Computed values

With r2SCAN+D3(BJ), we obtain for C4H8N3O4As (space group #1) a theoretical minimum direct band gap of 3.836 eV.
Calculations on Ge2H8N2 (space group #14) (at 2 gigapascals) with LDA yield a theoretical minimum direct band gap of 2.734 eV.
With GW (G0W0@r2SCAN), we obtain for CuSrSeF (space group #129) (constrained to the SrCuSF lattice) a theoretical minimum direct band gap of 2.881 eV. Experimentally, CuSrSeF (P4/nmm) has a band gap of 2.8 eV (film, UV-vis-NIR optical transmission).
With HSE06+D3(BJ), we obtain for C10H6F6N2O2 (space group P-1) (at 4 GPa) a theoretical minimum direct band gap of 4.149 eV and a hole effective mass (harmonic mean over directions) of 2.836 m_e.
With CAM-B3LYP, we obtain for K2Ba2SbBi (space group #99) a theoretical minimum direct band gap of 3.426 eV.
Calculations on beta-tellurium trioxide with HSE06 yield a theoretical minimum direct band gap of 3.015 eV and a hole effective mass (harmonic mean over directions) of 4.203 m_e.
Calculations on chalcostibite copper antimony disulfide (space group #62) with r2SCANh yield a theoretical minimum direct band gap of 1.613 eV. Experimentally, it has a smallest direct gap of 1.45 eV (powder, diffuse reflectance).
With HSE06+D3, we obtain for monoclinic benzene (C6H6) (space group #14) (-3% biaxial strain parallel to (001)) a theoretical minimum direct band gap of 5.497 eV, a strain energy of 0.941 meV/atom and an avg. in-plane stress (+ = tension) of -0.378 GPa.
With HISS, we obtain for RuN3O3Br (space group #186) (constrained to the FeN3O3Br lattice) a theoretical minimum direct band gap of 2.509 eV.
Calculations on CH8N4O4Se (space group #2) (constrained to the CH8N4O4S lattice) with HSE06+D3(BJ) yield a theoretical minimum direct band gap of 6.164 eV.
With HSE06, we obtain for Pb3Cd2S3Se2 (space group #166) (constrained to the Mg2Pb3S3Se2 lattice) a theoretical minimum direct band gap of 1.317 eV and a median of the optical transition energies of 3.821 eV.
Calculations on Al4SiC4 (space group P63mc) (at 3 GPa) with HSE06 yield a theoretical minimum direct band gap of 2.713 eV and a hole effective mass (harmonic mean over directions) of 1.031 m_e. As measured, Al4SiC4 (hexagonal wurtzite-type Al4SiC4, P63mc) at ambient pressure has a smallest direct gap of 3.2 eV (phase modulated spectroscopic ellipsometry).